Simulation summary

AM05 gives sodium germanate (Cmc2₁, orthorhombic) (at 20 GPa) a V/N of 9.9 Å3/atom. In experiments on Na2GeO3 (Cmc21) at ambient pressure, the volume is 13.83 Å³/atom (diffraction). GGA-PBE predicts that YSc2InN4 (I-4m2) (+2.4% biaxial strain in the (110) plane) has a V/N of 13.2 Å3/atom. PET-OMat-S (machine-learned potential) predicts that the Sc-Tl-Bi compound Sc₂TlBi₃ (P6̄m2, hexagonal) has a V/N of 31.3 Å3/atom. MACE-MPA-0 (machine-learned potential) gives TiVO₄ (titanium vanadium oxide) (I4̄m2, tetragonal) (started as Imm2) a V/N of 11.6 Å3/atom. GGA-PBEsol predicts that Pb₂BiTaO₆ (lead bismuth tantalum oxide) (P4/mmm, tetragonal) has a V/N of 15.3 Å3/atom. r²SCAN gives YSc₂In₂N₅ (yttrium scandium indium nitride) (Amm2, orthorhombic) a V/N of 12.7 Å3/atom. PET-MAD-S 1.6 (machine-learned potential) predicts that IrCuAl3 (P3m1) has a V/N of 15.2 Å3/atom. CHGNet 0.3.0 (machine-learned potential) predicts that ordered Ga₀.₄Al₀.₆As (I4̄m2, tetragonal) (-1.6% biaxial strain in the (001) plane) has a V/N of 23.5 Å3/atom. PET-MAD-S 1.6 (machine-learned potential) predicts that As₂CCa₂Sc₂ (P6̄m2, hexagonal) (+1.2% uniaxial strain along [0001]) has a V/N of 23.5 Å3/atom. r²SCAN predicts that delafossite copper tantalum nitride (-2% uniaxial strain along [1-100]) has a V/N of 12.3 Å3/atom. When unstrained CuTaN2 (R-3m) is measured, the volume is 12.38 Å³/atom (293 K, diffraction). GGA-PBEsol gives Ti3IrSi4 (Pm) (-2% uniaxial strain along [001]) a V/N of 14.0 Å3/atom. GGA-PBEsol gives CGe₃Si₃Sn (Pm, monoclinic) (+3% biaxial strain in the (001) plane) a V/N of 20.6 Å3/atom.